DFT results

formula & space group & system & expt. & method & remark & V/N [Å³/atom] \\
\hline
ordered TaAs$_{0.5}$P$_{0.5}$ & Imm2 & - & - & DFT (r2SCAN) & - & 16.5 \\
HgAsP & R3m & - & - & MACE-MPA-0 (machine-learned potential) & doubtful: it relaxed to a cell whose proportions differ from the given one's by over 8% & 28.7 \\
L12 TiNi$_3$ & Pm-3m & - & TiNi3 (P63/mmc): volume = 11.67 Å³/atom (diffraction) & DFT (PBEsol) & - & 11.3 \\
ordered Si$_{0.5}$Sn$_{0.5}$O$_2$ & P2$_1$/c & - & - & PET-OMat-S (machine-learned potential) & - & 10.1 \\
Cd-La-Au-Ga compound CdLaAuGa & F-43m & - & - & PET-OMat-S (machine-learned potential) & - & 23.2 \\
La-Hg-Al compound LaHg$_3$Al & I4mm & (001) plane strained biaxially by -1% & - & DFT (PBEsol) & - & 23.2 \\
In$_2$Al$_5$Sb$_4$As$_3$ & R3m & - & - & LC-ωPBE+SOC & - & 26.8 \\
InGa3PAs3 & Amm2 & - & - & DFT (PBEsol) & - & 23.3 \\